Computed values

formula & symmetry & case & observed & functional & remark & result \\
\hline
LaNi3B & Imma & - & - & PBE & - & maximum spin magnetic moment on a single atom 0.000 μB \\
Ruddlesden-Popper Sr2TiO4 & I4/mmm & at 6 GPa & - & GLLB-SC & doubtful & mh* (harmonic average over directions) 2.234 m₀ \\
HfVSe4 & - & 2D form, both in-plane lattice constants changed by +1% & - & MACE-MPA-0 (machine-learned potential) & - & energy difference ΔE with respect to the unstrained lattice 1.483 meV atom⁻¹; mean normal membrane stress (tension positive) 0.621 N/m \\
Fe2N & P-31m & - & Fe2N (ζ, Pbcn): saturation moment per atom = 0.033 μB (0 K) & r2SCAN & - & net spin moment 1.38 μB per atom \\
Mg4SeTe3 & P-4m2 & - & - & PBEsol & - & me* 0.19 m₀ \\
HfTi3C3N & R3m & -0.5% (0001) biaxial strain & - & PET-OMat-S (machine-learned potential) & - & energy difference ΔE with respect to the unstrained lattice 0.887 meV atom⁻¹; average in-plane stress (tensile positive) -2.657 GPa \\
VRhGe & P2_1/m & - & - & PBE & - & lattice constant a 5.999 angstrom; b 3.980 angstrom; length of lattice vector c 7.383 angstrom; β angle of the conventional unit cell 90.00 degrees \\
Ta2O5 & C2/m & +1% biaxial strain in the (100) plane & unstrained Ta2O5 (Pmmm): volume = 12.73 Å³/atom (diffraction) & PBE & - & V/N 18.8 A^3/atom \\
InGa2As2Sb & P3m1 & - & - & PBE+D3 & - & formation energy per atom -0.19 eV atom⁻¹ \\
BaSrHfTiO6 & P4/mmm & - & - & HSE06 & doubtful: it includes the strain energy of another functional's geometry & total-energy difference E − E(ordered P42/mmc) -4.685 meV atom⁻¹ \\
KCo2Cd6In3 & P6/mmm & - & - & PBE & - & lattice constant a 8.799 angstrom; length of lattice vector c 4.316 angstrom \\
CaGe3Se2S2 & P4/mmm & on the lattice of CaSn3Se2S2 & - & PBEsol & doubtful: the gap is so narrow that the bands may be inverted & me* 0.15 m₀ \\
CoNiGeSi & P2_1 & - & - & revPBE & - & density of states within about 0.2 eV of the Fermi energy 0.469 states/eV per atom \\
PbGe2SiS5 & Cm & - & - & PBE & - & density 4.341 g/cm3; average nearest-neighbor distance ⟨dNN⟩ 2.365 angstrom; lattice constant a 11.97 angstrom; b 5.431 angstrom; length of lattice vector c 8.679 angstrom; β angle of the conventional unit cell 132.9 degrees \\
Al3GaP4 & P-43m & +0.8% (111) biaxial strain & - & PBE & - & V/N 21.1 A^3/atom \\
SnSi5C6 & P3m1 & -1.6% biaxial strain in the (0001) plane & - & PBE & - & lattice constant a 3.125 angstrom; length of lattice vector c 15.74 angstrom; density 4.131 g/cm3; average nearest-neighbor distance ⟨dNN⟩ 1.901 angstrom; min. Si–1NN distance 1.850 angstrom; longest Si bond length in the first coordination shell 1.913 angstrom \\
Bi2Sb2Se3Te3 & Cm & -1% [010] uniaxial strain & - & PBE+D3(BJ) & doubtful: the gap is so narrow that the bands may be crossed or inverted & calculated lowest direct band-gap energy E_dir 0.144 eV \\
SnTiSi2O8 & Cmmm & - & - & PBE & - & formation energy per atom -2.34 eV atom⁻¹ \\
TaNb2N3 & I4/mmm & - & - & LAK & - & V/N 11.1 A^3/atom \\
PdNi & R-3m & -1% biaxial strain in the (0001) plane & - & MACE-MPA-0 (machine-learned potential) & - & energy difference ΔE with respect to the unstrained lattice 2.912 meV atom⁻¹; average in-plane stress (tensile positive) -3.595 GPa \\
Mn3ZnN & Pm-3m & -3% (001) biaxial strain & - & PET-OMat-S (machine-learned potential) & - & energy difference ΔE with respect to the unstrained lattice 20.04 meV atom⁻¹; average in-plane stress (tensile positive) -11.30 GPa \\
SnO & Pmn21 & -1% uniaxial strain along [001] & - & PBE+D3(BJ) & - & me* 0.31 m₀ \\
rutile HfO2 & P42/mnm & +3% biaxial strain in the (001) plane & - & LDA & - & energy difference ΔE with respect to the unstrained lattice 25.89 meV atom⁻¹; average in-plane stress (tensile positive) 11.11 GPa \\
Ge2HfTiO6 & I4mm & - & - & WC & - & calculated VBM–CBM gap 1.51 eV \\